First-principles data

- Be₃ZnSeTe₃ (R3m): r2SCAN+rVV10 theoretical lowest direct bandgap 2.051 eV
- MgPb₃SnS₅ (R3m): mBEEF theoretical lowest direct bandgap 0.808 eV
- Li₃ReO₄ (I4̄2m), under 5 GPa: HSE06 theoretical lowest direct bandgap 1.958 eV
- Rb4I3BrF4 (Amm2), +1% uniaxial strain along [001]: HSE06 theoretical lowest direct bandgap 2.767 eV
- InGaAl2Sb4 (I-4): r2SCAN+SOC theoretical lowest direct bandgap 0.780 eV
- BN (Fmm2): LDA theoretical lowest direct bandgap 4.424 eV [observed: BN (hexagonal (h-BN), P63/mmc): smallest direct gap 6.45 eV (film, doped, 300 K, photocurrent excitation spectroscopy)]
- SbAlSe₃ (R3m): HSE06+D3 theoretical lowest direct bandgap 1.075 eV
- K₄H₂ClBr (P2/m), +1.5% equibiaxial strain in (001): r2SCAN+D4 theoretical lowest direct bandgap 4.225 eV
- Ga₃Al₂P₅ (R3m): DD-r2SCANH theoretical lowest direct bandgap 2.962 eV
- Te (P3121), at 1 GPa: LDA (remark: doubtful: the gap is so narrow that the bands may be crossed or inverted) theoretical lowest direct bandgap 0.107 eV [observed: Te (P3221) at ambient pressure: band gap 0.33 eV]
- TiPb₂S₃Se₃ (P3m1): HSE06+D3(BJ) theoretical lowest direct bandgap 0.905 eV
- Ag2HgGeS2Te2 (C2), -4.5% uniaxial strain along [010], other dimensions held: HSE06 theoretical lowest direct bandgap 0.944 eV